## BeIn2Te4 (space group I-4)
DFT-HSE06 results
calculated least direct gap: 1.76 eV

## tetragonal AlCd2AgTe4 (space group I-42m, no. 121)
DFT-HSE06 results
calculated least direct gap: 1.77 eV

## tetragonal GaZn2LiSe4 (space group I-42m, no. 121)
DFT-HSE06 results
calculated least direct gap: 2.75 eV

## Ca3Ti2O7 (space group Cmc21)
r²SCANh results
calculated least direct gap: 3.81 eV
density: 3.84 g/cm³
energy above competing phases: 10 meV/atom
observed: band gap 3.94 eV (single crystal, 300 K, optical absorption), density 3.75 g/cm³ (annealed at 1200 C)

## zinc blende ZnS
DFT-HSE06 results
calculated least direct gap: 3.38 eV
observed: band gap 3.6 eV (sphalerite, at Γ)

## hexagonal MoZnN2 (space group P6_3mc, no. 186)
DFT-r2SCAN results
calculated least direct gap: 1.46 eV
calculated band gap with spin-orbit coupling: 0.00 eV

## Pb3SnTe4 (space group Pm-3m)
DFT-HSE06 results
calculated least direct gap: 0.36 eV

## triclinic MgSi7P10 (space group P1, no. 1)
DFT-HSE06 results
calculated least direct gap: 1.95 eV

## rhombohedral sodium indate (space group R-3m, no. 166)
DFT-HSE06 results
calculated least direct gap: 3.67 eV
observed: band gap 3.9 eV (rhombohedral delafossite, powder, diffuse reflectance spectroscopy)

## monoclinic trisodium antimonate (space group P2/c, no. 13)
DFT-HSE06 results
calculated least direct gap: 4.15 eV

## AgZn2AlTe4 (space group I-42m)
DFT-HSE06 results
calculated least direct gap: 2.01 eV
calculated band gap with spin-orbit coupling: 1.76 eV

## defect chalcopyrite zinc gallium telluride
DFT-HSE06 results
calculated least direct gap: 1.94 eV
observed: band gap 1.35 eV (defect chalcopyrite, 298 K)

## tetragonal In2ZnSiN4 (space group I-42m, no. 121)
DFT-HSE06 results
calculated least direct gap: 2.29 eV
calculated band gap with spin-orbit coupling: 2.11 eV

## C4O2S4 (space group P21/c)
DFT-HSE06 results
calculated least direct gap: 3.46 eV

## kesterite Ag2ZnGeS4 (space group I-4)
DFT-HSE06 results
calculated least direct gap: 2.17 eV
density: 4.59 g/cm³
energy above competing phases: -19 meV/atom
observed: Ag2ZnGeS4 (tetragonal): density 4.6799 g/cm³ (calculated from X-ray lattice parameters); Ag2ZnGeS4 (tetragonal, I-42m): band gap 2.5 eV

## rhombohedral silver chromium disulfide (space group R3m, no. 160)
DFT-HSE06 results
calculated least direct gap: 2.57 eV
calculated band gap with spin-orbit coupling: 2.00 eV